{"formula": "Ba2Ti2O5", "sg": "No. 47", "xc": "vdW-DF-C09", "remark": "doubtful", "spin polarisation near the Fermi level [%]": 19.38}
{"formula": "BaPt3B", "sg": "P4mm", "xc": "PBEsol", "bulk modulus [GPa]": 153}
{"formula": "In6GaAs2Sb5", "sg": "No. 160", "xc": "PBEsol", "energy of formation [eV/atom]": -0.08}
{"formula": "C6H4BCl3N2Te", "sg": "C2/m", "xc": "r²SCAN+D3(BJ)+SOC", "calculated smallest direct gap [eV]": 1.385}
{"formula": "B7As3Sb4", "sg": "No. 146", "case": "biaxially strained by -3.6% in the (0001) plane", "xc": "GLLB-SC", "hole mass (harmonic mean over directions) [m_e]": 0.246}
{"formula": "AuGaGeSe4", "sg": "I-4", "xc": "PBEsol", "elastic Debye temperature [K]": 208.4}
{"formula": "MnNi5", "sg": "No. 189", "xc": "PBEsol", "volume [Å³/atom]": 10.7}
{"formula": "Cd2MgS3", "sg": "No. 139", "xc": "r2SCAN", "density [g/cm³]": 4.892, "mean distance to the nearest neighbour [Å]": 2.665, "lattice constant a [Å]": 3.808, "lattice constant c [Å]": 16.17, "mean distance from the Mg site to its 6 nearest neighbours [Å]": 2.674}
{"formula": "Sr4Hf4O11", "sg": "Amm2", "case": "on the lattice of Sr4Ti4O11", "xc": "PBEsol", "median energy of the optical transitions [eV]": 7.122}
{"formula": "Zr2PtS6", "sg": "No. 162", "case": "biaxially strained by +2% in the (0001) plane", "xc": "PET-MAD-S 1.6+D3(BJ) (machine-learned potential)", "volume [Å³/atom]": 22.4}
{"formula": "LuPt2Ni", "sg": "No. 123", "xc": "PET-OMat-S (machine-learned potential)", "lowest optical phonon at the zone centre (negative if imaginary) [cm⁻¹]": 108.3}
{"formula": "Fe3Co4Si", "sg": "No. 139", "xc": "PET-OMat-S (machine-learned potential)", "lowest optical phonon at the zone centre (negative if imaginary) [cm⁻¹]": 170.6}
{"formula": "CaCd2P2", "sg": "No. 164", "case": "biaxially strained by -1% in the (0001) plane", "xc": "LDA", "volume [Å³/atom]": 20.7, "observed": "unstrained CaCd2P2 (P-3m1): volume 22.28 Å³/atom (diffraction)"}
{"formula": "Ag2InGaO4", "sg": "No. 164", "xc": "r2SCAN", "bulk modulus [GPa]": 140}
{"formula": "V5AgC2", "sg": "Immm", "xc": "PET-MAD-S 1.6 (machine-learned potential)", "lowest optical phonon at the zone centre (negative if imaginary) [cm⁻¹]": 109.8}
{"formula": "CdO", "sg": "No. 156", "xc": "LAK", "onset of strong absorption (10 per μm) [eV]": 1.931, "reflectance at 589 nm [%]": 13.37, "refractive index at 589 nm": 1.979, "extinction coefficient at 589 nm": 0.513, "refractive index at 193 nm": 1.719, "extinction coefficient at 193 nm": 0.578, "observed": "CdO (rock salt): refractive index 2.49"}
{"formula": "double perovskite Cs2NaYBr6", "case": "biaxially strained by +1.6% in the (001) plane", "xc": "rSCAN", "energy relative to the unstrained cell [meV/atom]": 2.028, "mean in-plane stress, positive in tension [GPa]": 0.588}
{"formula": "InYAl2N4", "sg": "No. 156", "case": "biaxially strained by -1.5% in the (0001) plane", "xc": "PBEsol", "strain normal to the (0001) plane [%]": 1.194}
{"formula": "ScFeSb", "sg": "No. 186", "case": "antiferromagnetic order between adjacent (11-20) planes", "xc": "r2SCAN", "calculated band gap [eV]": 0.00}
{"formula": "Fe5NiSi2", "sg": "P-4m2", "xc": "PBEsol", "calculated band gap [eV]": 0.00}
{"formula": "NaCd2InS4", "sg": "No. 8", "xc": "PBEsol", "energy of formation [eV/atom]": -0.72}
{"formula": "ordered Zr0.5Ti0.5Co", "sg": "No. 225", "case": "biaxially strained by -0.8% in the (111) plane", "xc": "r2SCAN", "volume [Å³/atom]": 14.8}
{"formula": "Rb2GeH5F", "sg": "I4mm", "case": "on the lattice of Rb2SiH5F", "xc": "r2SCAN", "calculated band gap [eV]": 2.30}
{"formula": "In4AlP4As", "sg": "R3m", "case": "+2% biaxial strain in the (11-20) plane", "xc": "HSE06", "strain normal to the (11-20) plane [%]": -1.217}
{"formula": "C3H12GaN", "sg": "No. 160", "case": "at 2 GPa", "xc": "rVV10", "remark": "without LO-TO splitting", "top optical phonon [cm-1]": 3054}
{"formula": "Ba3Zn2Sn4", "sg": "No. 12", "xc": "PBEsol", "volume [Å³/atom]": 31.5}
{"formula": "HgZnSTe", "sg": "No. 160", "xc": "optB88-vdW", "energy of formation [eV/atom]": -0.40}
{"formula": "hexachlorobenzene (C6Cl6)", "case": "+1% (100) biaxial strain, out-of-plane dimension fixed", "xc": "DD-PBE0", "calculated smallest direct gap [eV]": 6.178}
{"formula": "Zr3Ta3In2", "sg": "I4mm", "xc": "r2SCAN", "bulk modulus [GPa]": 125}
{"formula": "La2VNiO6", "sg": "R-3", "xc": "r2SCAN", "remark": "not the ground state", "net moment [μB/atom]": 0.30}
{"formula": "ordered SnS0.75Te0.25", "sg": "No. 65", "case": "at 6 GPa", "xc": "SG4", "volume [Å³/atom]": 23.1}
{"formula": "Cs5AuO2Se", "sg": "No. 123", "xc": "MACE-MPA-0 (machine-learned potential)", "elastic constant C44 [GPa]": 5.45, "Poisson's ratio (Hill average)": 0.292, "longitudinal speed of sound in a polycrystal [km/s]": 2.467, "transverse speed of sound in a polycrystal [km/s]": 1.336, "elastic Debye temperature [K]": 131.0}